Task: estimate the r2SCAN result for Mo₂AlC MAX phase.
Answer: volume 13.2 Å³ per atom

Task: estimate the r2SCAN result for Hf₃BN₂ (space group Immm) (under biaxial strain of -0.75% in the (001) plane).
Answer: volume 12.2 Å³ per atom

Q: What does r2SCAN+D3(BJ) give for Cs₂NaAlCl₆ (space group Fm3̄m)?
A: The volume is 26.6 Å³ per atom.

Task: estimate the r2SCAN result for Rh₂Sn₃Pb (space group Fmm2) (under 12 GPa pressure).
Answer: volume 18.7 Å³ per atom

Q: What does HSE12+SOC give for Ba₂Sr₂Bi₂O (space group I4/mmm)?
A: The volume is 34.9 Å³ per atom.

Task: estimate the r2SCAN+rVV10 result for Sr₂GeO₄ (space group P2₁/m).
Answer: volume 15.4 Å³ per atom

Q: What does HSE12s give for Li₂MgGa (space group Fm3̄m)?
A: The volume is 16.7 Å³ per atom.

Task: estimate the MS1 result for Sc₆Al₂CN (space group Fm3̄m) (uniaxial strain ∥ [111]: -1.2%).
Answer: volume 17.8 Å³ per atom

Task: estimate the PBEsol result for In₂Al₅P₄As₃ (space group R3m).
Answer: volume 22.8 Å³ per atom

Task: estimate the optPBE-vdW result for LiThNS (space group R3̄m).
Answer: volume 18.1 Å³ per atom

Q: What does HSE06 give for Ti₃InN (space group Pm3̄m)?
A: The volume is 14.4 Å³ per atom.

Q: What does TM give for Zr₂Se (space group P6₃/mmc) (under biaxial strain of +1.5% in the (112̄0) plane)?
A: The volume is 21.9 Å³ per atom.
In experiments on unstrained Zr2Se (Pnnm), the volume is 19.98 Å³/atom (diffraction).

Task: estimate the HISS+SOC result for Tl₃Cd₂Cl₇ (space group I4/mmm).
Answer: volume 29.2 Å³ per atom

Q: What does BEEF-vdW give for Cu₄ZnAl (space group C2/m)?
A: The volume is 13.0 Å³ per atom.

Task: estimate the r2SCAN+rVV10 result for ScSb₃Se₃Te₃ (space group Pm).
Answer: volume 29.5 Å³ per atom

Task: estimate the r2SCAN result for Fr₄ZnAs₂ (space group R3̄m).
Answer: volume 48.2 Å³ per atom